[HSE06@PBE] AlGaIn2S6 in P-6m2, 4 GPa: computed electronic band gap = 1.6 eV
[PBE+D3] PbSn2 in P2: computed electronic band gap = 0.0 eV
[DFT-PBEsol] B3 zinc oxide, -3% equibiaxial strain in (110) (remark: doubtful): total (electronic + ionic) dielectric constant = 11; vs measured: unstrained ZnO (P63mc): static permittivity = 8.5 (300 K)
[DFT (LDA)] Ge2N4Si in Pm: conduction-band effective mass = 0.35 m_e
[DFT (LDA)] SSe3Zr2 in P3m1: heat of formation = -1.4 eV/atom
[DFT-PBEsol] CdMnSe2 in Pm, +3% biaxial strain in the (100) plane: conduction-band effective mass = 0.14 m_e
[rVV10] As2B3GaN2 in Pmm2, 6 GPa: a-axis lattice constant = 3.168 Å, b-axis lattice constant = 5.988 Å, c-axis lattice parameter = 5.488 Å, volumetric mass density = 4.467 g/cc, mean NN distance = 1.630 Å, smallest first-neighbour distance of arsenic = 1.885 Å
[PET-OMAD-S (machine-learned potential)] CHf4N3 in Cmmm: atomic volume = 12 Å3/atom
[GW (G₀W₀@PBE)] InN2Sc in P4/mmm, +3.6% [110] uniaxial strain, lateral dimensions fixed: computed electronic band gap = 0.5 eV
[DFT-PBEsol] CuSbC2O6 in R-3: atomic volume = 11 Å3/atom
[DFT-r2SCAN] A15 V3Si in Pm-3n: atomic volume = 13 Å3/atom; vs measured: volume = 13.15 Å³/atom (diffraction)
[PBE+D3(BJ)] NbSSe3Ta in P3m1: atomic volume = 20 Å3/atom